Calculated properties

At the rVV10 level, monoclinic SnPdSe4 (C2/m) shows a lowest zone-center optical phonon frequency (negative if imaginary) of 74.15 cm-1.

According to HSE, tetragonal LuPO4 (lutetium orthophosphate) (P4/nbm) has a V/N of 10.5 Å3/atom. In the lab, LuPO4 (I41/amd) shows a volume of 11.40 Å³/atom (diffraction).

At the optB86b-vdW level, Nb2Pd (I4/mcm) (-1.6% biaxial strain in the (001) plane) shows a theoretical E_gap of 0.00 eV.

According to GGA-PBEsol, orthorhombic AuNaS (Cmcm) (remark: doubtful: two programs disagree under PBEsol) has an electron effective mass of 0.47 m0.

According to r²SCAN, orthorhombic Rb2SiP2 (Ibam) (lattice parameters set to K2SiP2 values) (remark: without LO-TO splitting) has a maximum zone-center phonon frequency (no LO-TO splitting) of 501 cm-1.

According to GGA-PBEsol, Pt3Ni2Au (P4/mmm) (at 2.5 GPa) has a V/N of 13.8 Å3/atom.

According to PET-OMat-S (machine-learned potential), Y2ZnPt3 (R-3m) has a V/N of 18.7 Å3/atom.

At the r²SCAN level, Co2AlSi (Fm-3m) (+0.8% biaxial strain in the (110) plane) shows a crystal density of 6.578 g/cm^3, a mean distance to the closest neighbouring atom of 2.408 angstrom, a shortest Co–neighbor distance in the first coordination shell of 2.407 angstrom, a distance from Co to its farthest first-shell neighbor of 2.433 angstrom and a strain along the (110) plane normal of -0.543 %.

According to GGA-PBEsol, La2ScGa2 (Immm) has an E_f of -0.47 eV per atom.

At the HSE level, monoclinic In3Zn3AsP2Te3 (Cm) shows a theoretical E_gap of 1.15 eV.

At the HSE level, cubic Ir3Nb (Pm-3m) (+2.25% equibiaxial strain in (001), other strain components zero) shows a theoretical E_gap of 0.00 eV.

According to r²SCAN, LaAlSeS (Pm) (+1.6% biaxial strain in the (001) plane, other dimensions held) has a theoretical E_gap of 0.62 eV.

At the SCAN+rVV10 level, hexagonal ZnHf2N (P63/mmc) (pressurized to 3 GPa) shows a V/N of 14.8 Å3/atom.

At the r²SCAN level, trigonal ordered Hg0.375Zn0.625S0.625Se0.375 (P3m1) (+1.2% isotropic strain within the (0001) plane) shows a theoretical E_gap of 0.27 eV.

At the GGA-PBEsol level, orthorhombic Sn2CaSe3 (Immm) shows a polycrystalline shear wave velocity of 2.338 km/s and a Debye temperature from elastic constants of 260.4 K.

At the BLYP level, HgZn3Se2Te2 (P3m1) (+3% uniaxial strain along [11-20]) shows a strain energy Es of 3.286 meV per atom and a uniaxial stress (tension positive) of 1.215 GPa.

At the r²SCAN level, L12 Ni3Mn (uniaxially strained by -2% along [110]) (remark: without LO-TO splitting) shows a maximum zone-center phonon frequency (no LO-TO splitting) of 310 cm-1.

At the r²SCAN+rVV10 level, monoclinic AgPdNi3 (C2/c) shows an electronic density of states near the Fermi level (within about 0.2 eV) of 0.812 states/eV per atom, a spin polarization ratio near the Fermi energy of -64.67 % and a maximum site-projected spin moment of 0.825 μ_B.

According to r²SCAN, cubic NbAlPbSrO6 (F-43m) (remark: doubtful) has an electron effective mass of 1.11 m0.

According to DSH, orthorhombic InHCl (Immm) has a theoretical E_gap of 4.21 eV.

At the HSE level, tetragonal InIr2Sc (P4/mmm) shows an electronic density of states near the Fermi level (within about 0.2 eV) of 0.136 states/eV per atom.

According to r²SCAN, tetragonal NiLaGe3 (I4mm) has a crystal density of 7.342 g/cm^3, a mean distance to the closest neighbouring atom of 2.540 angstrom and a mean separation ⟨d⟩ between nickel and its 5 closest neighbors of 2.383 angstrom.

At the SevenNet-l3i5 (machine-learned potential) level, orthorhombic ordered YSc0.5In0.5N2 (Cmmm) shows a V/N of 13.7 Å3/atom.

According to LDA, TiW2Ir (P42/mmc) has a theoretical E_gap of 0.00 eV.

According to r²SCAN, tetragonal ordered In0.5Al0.5Sb (P-4m2) (+0.8% isotropic strain within the (001) plane) (remark: without LO-TO splitting) has a maximum zone-center phonon frequency (no LO-TO splitting) of 318 cm-1.

At the MACE-MPA-0 (machine-learned potential) level, tetragonal RhFe2Cr (I4/mmm) (remark: without LO-TO splitting) shows a maximum zone-center phonon frequency (no LO-TO splitting) of 219 cm-1.

At the mBEEF level, Mg2Hf2Ti (I4/mmm) shows an electronic density of states near the Fermi level (within about 0.2 eV) of 0.630 states/eV per atom.

At the SCAN level, cubic RuTaK2O6 (Fm-3m) (remark: not the ground state; doubtful: it includes the strain energy of another functional's geometry) shows an E_f of -2.14 eV per atom.

According to GGA-PBEsol, cubic Hg3BeS4 (P-43m) (remark: doubtful) has an average high-frequency dielectric constant of 9.902, an average lattice thermal conductivity at 300 K of 1.427 W/(m K), an isotropic average of the lattice thermal conductivity tensor at 300 K in the absence of isotopic disorder of 1.430 W/(m K) and a static refractive index n(0) averaged over directions of 3.147.

At the GGA-PBEsol level, rhombohedral Cu2RuCa (R3m) shows a second-order elastic constant C13 of 15.14 GPa, a second-order elastic constant C33 of 111.1 GPa, a second-order elastic constant C44 of 12.52 GPa and a polycrystalline Poisson's ratio ν (Hill average) of 0.310.

According to r²SCAN+D3(BJ)-ATM, B4 magnesium selenide (-1% isotropic strain within the (0001) plane) has an εs of 6.6.

According to MS2, cubic Co4Mg3Si4 (I-43m) has an E_f of -0.23 eV per atom.